Calculated properties

CGe4Si5 [Imm2], (001) biaxial strain, ε = +1.5% / MACE-MPA-0 (machine-learned potential) / lowest optical phonon at the zone centre (negative if imaginary): 73.18 cm⁻¹
Al2O3 [R-3] / MACE-MPA-0 (machine-learned potential) / volume: 9.2 Å³ per atom [experimental value: Al2O3 (R-3c): volume 8.47 Å³/atom (300 K, diffraction)]
simple cubic Bi [Pm-3m] / PBEsol / elastic constant C44: 6.50 GPa / Poisson's ratio (Hill average): 0.335 [experimental value: Bi (R-3m): Poisson's ratio 0.33 (polycrystal, 295 K)]
Li2O6TiW [P4/mmm] / r²SCAN+rVV10 (remark: doubtful: it includes the strain energy of another functional's geometry) / formation energy: -2.59 eV per atom
D022 Al3Hf / PBE / density: 6.209 g/cm³ / mean distance to the nearest neighbour: 2.792 Å / lattice constant a: 3.948 Å / lattice constant c: 8.903 Å / mean distance from the Hf site to its 12 nearest neighbours: 2.914 Å [experimental value: a = 3.893, c = 8.925 Å (D022)]
ordered Nb0.5Ta0.5N [P-6m2], P-6m2 atomic arrangement with 25% mixed pairs / r2SCAN / density of states within about 0.4 eV of the Fermi level: 0.080 states/eV per atom
Cr4CuGaS8 [F-43m], -2% strain applied along the [111] axis / PBE / volume: 17.5 Å³ per atom
HgSe2Sn [R-3m] / LDA / density of states within about 0.2 eV of the Fermi level: 0.395 states/eV per atom / mean Fermi velocity: 6.408 10⁵ m/s
SnGe [I-4m2], +1.6% biaxial strain in the (001) plane / PBEsol / density of states within about 0.2 eV of the Fermi level: 0.128 states/eV per atom / energy relative to the unstrained cell: 3.286 meV/atom / mean in-plane stress, positive in tension: 1.181 GPa
2H-AgInO2 [P6_3/mmc], (0001) biaxial strain, ε = -3% / PET-OMAD-S+D3(BJ) (machine-learned potential) / energy relative to the unstrained cell: 16.86 meV/atom / mean in-plane stress, positive in tension: -6.571 GPa
BeTe [F-43m] / GW (G0W0@PBE) / computed band gap: 2.87 eV [experimental value: band gap 2.8 eV]
InBAs2 [P-4m2], +3% biaxial strain in the (001) plane / PBE (remark: without LO-TO splitting) / highest zone-center phonon frequency: 540 cm⁻¹
Hf2N2OTi [I4/mmm], P = 4 GPa / PBEsol / density of states within about 0.2 eV of the Fermi level: 0.453 states/eV per atom
Al3SbAs2 [P3m1], -3% biaxial strain in the (0001) plane / LDA / computed smallest direct gap: 0.876 eV
ordered AlP0.6As0.4 [R3m] / MACE-MPA-0 (machine-learned potential) / volume: 21.7 Å³ per atom
Hf7V [P-6m2], on the lattice of Ti7V / PBEsol / net magnetic moment: 0.15 μB per atom
N3PTi [Amm2] / LDA / computed smallest direct gap: 0.437 eV
SrLaGaO4 [I4mm], +2% uniaxial strain along [110] / GW (G0W0@PBE) / computed smallest direct gap: 5.448 eV
FeO6Pb2Ta [Pmm2], (010) biaxial strain, ε = +2% / PBE (remark: not the ground state) / density of states within about 0.2 eV of the Fermi level: 0.175 states/eV per atom / spin polarisation near the Fermi level: -47.23 % / largest spin moment on one atom: 3.725 μB / energy relative to the unstrained cell: 4.854 meV/atom / mean in-plane stress, positive in tension: 3.132 GPa [experimental value: unstrained FeO6Pb2Ta (alloy, R3m): ordered moment 3.08 μB (for Fe, 10 K, neutron powder diffraction)]
C2HgPbTi4 [P-6m2], (11-20) biaxial strain, ε = +1% / revPBE / density of states within about 0.2 eV of the Fermi level: 0.400 states/eV per atom
shandite Ni3S2Sn2, +1% (10-10) biaxial strain, out-of-plane dimension fixed / rev-vdW-DF2 / density of states within about 0.2 eV of the Fermi level: 0.514 states/eV per atom
AuCo3 [Pm-3m], +4.5% strain applied along the [111] axis / PBE / net magnetic moment: 1.30 μB per atom
PtSnTe4, free-standing 2D crystal / PBE (remark: doubtful: the gap is so narrow that the bands may be crossed or inverted) / computed smallest direct gap: 0.595 eV
In3AlN4 [Cm], +0.75% biaxial strain in the (001) plane / r2SCAN / lattice constant a: 12.70 Å / lattice constant b: 3.449 Å / lattice constant c: 5.936 Å / density: 6.197 g/cm³ / mean distance to the nearest neighbour: 2.026 Å / shortest distance from N to its first shell of neighbours: 1.915 Å
Ge2SeSn2Te3 [Cm], +1.5% strain applied along the [001] axis / PBE (remark: doubtful: the gap is so narrow that the bands may be inverted) / mean electron effective mass: 0.17 electron masses
MoN2Ti [P4/mmm] / PBE / volume: 9.9 Å³ per atom
GeSeSnTe [P4/mmm] / PBEsol / formation energy: -0.17 eV per atom
BaO3Ta [Pm-3m] / r2SCAN / density of states within about 0.2 eV of the Fermi level: 0.235 states/eV per atom
WMoS2Se2 [Cm], +2.4% uniaxial strain along [001] / rVV10 (remark: doubtful) / mean electron effective mass: 0.63 electron masses
rock-salt HfC [Fm-3m] / PBEsol / density: 12.91 g/cm³ / mean distance to the nearest neighbour: 2.305 Å / lattice constant a: 4.611 Å / mean distance from the Hf site to its 6 nearest neighbours: 2.305 Å [experimental value: density 12.76 g/cm³ (fcc), a = 4.641 Å]
MnPSe3 [C2] / rev-vdW-DF2 / formation energy: -0.21 eV per atom
As2KMg2Na [P4mm] / TPSS (remark: doubtful) / hole mass (harmonic mean over directions): 0.356 m_e